Rb2CaF2I2 (No. 139) by PBEsol+D3 => effective mass of electrons 0.34 m_0
Mo2NiPt (No. 25), at p = 2 GPa by r²SCAN => lattice constant a 2.681 Å, length of lattice vector b 4.345 Å, unit-cell parameter c 4.818 Å, volumetric mass density 13.18 g/cc, avg. NN distance r_NN 2.669 Å
Pd3Au2AgPb2 (Amm2) by r²SCAN => volumetric mass density 13.81 g/cc, avg. NN distance r_NN 2.881 Å, lattice constant a 4.684 Å, length of lattice vector b 6.145 Å, unit-cell parameter c 10.32 Å, average distance from the Pd site to its first coordination shell 2.928 Å
L12 TiCo3 by PBEsol => lattice constant a 3.556 Å, volumetric mass density 8.299 g/cc, avg. NN distance r_NN 2.514 Å, shortest bond length from Ti to its first coordination sphere 2.514 Å, first-shell Ti bond distance (max.) 2.514 Å [experimental value: a = 3.612 Å (295 K)]
ScTiFe2 (No. 123) by OFR2 => net spin moment 0.06 μB/atom
CoAgAu5 (No. 160) by PBEsol => volumetric mass density 16.91 g/cc, avg. NN distance r_NN 2.757 Å, lattice constant a 2.846 Å, unit-cell parameter c 48.34 Å, ⟨d⟩ from the Au site to its 12 NNs 2.853 Å
Y4S3O4 (No. 38), at p = 4.5 GPa by SevenNet-l3i5 (machine-learned potential) => atomic volume 16.5 A^3/atom
Mn8O (No. 225) by LDA (remark: doubtful: the cell isn't fully relaxed) => D(E) averaged from about 0.2 eV below to about 0.2 eV above E_F 0.991 states/eV per atom, degree of spin polarisation around E_F 28.65 %, maximum local spin moment 1.125 μ_B
La5OsSe4 (No. 87) by rev-vdW-DF2 (remark: doubtful: it includes the strain energy of another functional's geometry) => formation enthalpy -1.56 eV atom⁻¹
alpha-PbO2-type SnO2 (Pbcn), -4.5% biaxial strain in the (100) plane by HSE06+BSE => R at 589 nm 12.17 %, index of refraction at 589 nm 2.071 [experimental value: unstrained SnO2 (P42/mnm): refractive index = 2 (at 589 nm)]
YSO (No. 12), Cm-ordered, unlike-pair fraction 54% by PBEsol => atomic volume 17.2 A^3/atom
CsKAs3 (No. 69) by HSE06 => calculated E_g (direct) 0.887 eV